The (010) surface of (CO2)(TeF6) (space group P2/m) was studied in r²SCAN+rVV10, where its surface energy equals 0.11 J m⁻².

In2AlP3 (space group Cmc21) was studied in HSE06 with spin-orbit coupling where it matters, at 300 K, where its density of states effective mass of holes calculated with the HSE06 hybrid functional equals 0.72 m0.

Ca2Mo3O8 (space group R-3m, No. 166) was studied in HSE, where its computed smallest direct band-gap energy Eg,dir equals 2.17 eV, its crystallographic density Dx equals 5.15 g cm⁻³ and its energy above the convex hull of competing phases equals 9 meV per atom.

A (110)-oriented surface of gallium arsenate (GaAsO4) (space group C222_1, No. 20) was studied in r²SCAN+rVV10 (remark: about 0.4 eV more on a face of like energy), where its semilocal IP equals 9.09 eV and its EA (semi-local DFT) equals 5.01 eV.

Within r²SCAN+rVV10, GaSCl (space group P3m1, No. 156) is found to have a mean atomic volume of 23.3 Å³/atom.

silver aluminum telluride (AgAlTe2) (space group I-42d, No. 122) was studied in HSE06+D3, where its mean atomic volume equals 29.2 Å³/atom. In the lab, it shows a volume of 29.31 Å³/atom (diffraction).

Within r²SCAN, Zr3SbO8 (space group P1, No. 1) is found to have a mean atomic volume of 12.1 Å³/atom.

The (110) surface of Lu2RuAl (space group Fm-3m) was studied in r²SCAN, where its WF equals 3.66 eV.